Calculated properties

At the r2SCAN+D4 level, rock-salt UO shows a net magnetization of 1.07 μB per atom.
In experiments on FeSe2 (Pnnm), the formation enthalpy is -0.3755 eV/atom (powder, 298.15 K, assessed thermochemical data). At the AM05 level, marcasite-type FeSe2 in #58 shows a heat of formation of -0.42 eV/atom.
At the optB88-vdW level, Tl2Te in C2/c shows a lattice constant a of 16.057 Å, a unit cell dimension b of 9.130 Å, a lattice constant c of 31.739 Å and a unit cell parameter beta of 100.45 °.
In the lab, Ba2ZnWO6 (Fm-3m) shows a = 8.118 Å (powder XRD). According to r2SCAN+D3, Ba2ZnWO6 in Fm-3m has a lattice constant a of 8.100 Å.
As measured, Co3O4 (Fd-3m) has a formation enthalpy of -892 kJ/mol (298 K, thermochemical tables). At the revTPSS level, Co3O4 in #227 shows a heat of formation of -1.07 eV/atom.
At the r2SCAN+D4 level, FeGe(OH)6 in #1 shows a net magnetization of 0.14 μB per atom.
Experimentally, KOH (P21/c) has a = 5.947 Å (77 K, neutron powder diffraction, on the paper's own axes). According to r2SCANh, KOH in #14 has a lattice constant a of 5.607 Å, a unit cell dimension b of 3.958 Å, a lattice constant c of 7.827 Å and a unit cell parameter beta of 110.89 °.
Measurements on IrS2 (Pnma) find a volume of 16.54 Å³/atom (diffraction). At the vdW-DF2 level, IrS2 in #62 shows a mean atomic volume of 18.8 Å3/atom.
Measurements on ScCo2 (Fd-3m) find a volume of 13.63 Å³/atom (diffraction). According to PBEsol, cubic Laves phase ScCo2 has a mean atomic volume of 12.8 Å3/atom.
Experiment gives ThOSe (P4/nmm) a = 4.018, c = 7.02 Å (100 K, diffraction). At the optB88-vdW level, ThOSe in P4/nmm shows a lattice constant a of 4.044 Å and a lattice constant c of 7.099 Å.
According to MS2, Ti2Ga in #194 has a spin moment of titanium of 0.00 μB.
At the HSE06+D3 level, orthorhombic BeSiN2 in Pna21 shows a heat of formation of -1.42 eV/atom.
In experiments on RbBO2 (R-3c), the volume is 16.12 Å³/atom (293 K, diffraction). At the rVV10 level, RbBO2 in #167 shows a mean atomic volume of 16.0 Å3/atom.
Experiment gives Fe3C (Pnma) a = 5.085, b = 6.736, c = 4.514 Å (20 K, diffraction, on the paper's own axes). According to revPBE, θ-Fe3C has a lattice constant a of 5.060 Å, a unit cell dimension b of 6.760 Å and a lattice constant c of 4.514 Å.
Measurements on TaMn2 (P63/mmc) find a volume of 13.26 Å³/atom (diffraction). At the revPBE+D3 level, TaMn2 in P63/mmc shows a mean atomic volume of 12.8 Å3/atom.
At the HISS level, Sr2SnS3F2 in #62 (on the r2SCAN structure) shows a theoretical E_g (direct) of 3.72 eV.
When Cd4As2Br3 (Pa-3) is measured, a = 12.625 Å (150 K, diffraction). At the revPBE+D3 level, Cd4As2Br3 in #205 shows a lattice constant a of 12.544 Å.
In experiments on ZrIrSn (P-62m), the volume is 18.88 Å³/atom (diffraction). At the r2SCAN+D4 level, ZrIrSn in P-62c shows a mean atomic volume of 19.1 Å3/atom.
Experiment gives SbSI (Pnma) an optical gap of 1.95 eV (paraelectric, 300 K, optical absorption edge). At the PBE0 level, paraelectric SbSI in #62 shows a theoretical band gap of 2.99 eV.
As measured, HoPt3 (Pm-3m) has a = 4.064 Å (X-ray powder diffraction). At the MS2 level, HoPt3 in #221 shows a lattice constant a of 4.038 Å.
Measurements on Hf3N4 (I-43d) find a = 6.702 Å (powder). According to rev-vdW-DF2, cubic Hf3N4 has a lattice constant a of 6.687 Å.
Measurements on KCu3S2 (C2/m) find a volume of 18.23 Å³/atom (diffraction). According to r2SCAN+D4, KCu3S2 in #12 has a mean atomic volume of 17.4 Å3/atom.
At the optB88-vdW level, gamma-Ag2WO4 shows a mean atomic volume of 14.8 Å3/atom.
In the lab, Cs2CdSn3Se8 (P212121) shows a volume of 33.44 Å³/atom (293 K, diffraction). At the HSEsol level, Cs2CdSn3Se8 in #19 shows a mean atomic volume of 33.8 Å3/atom.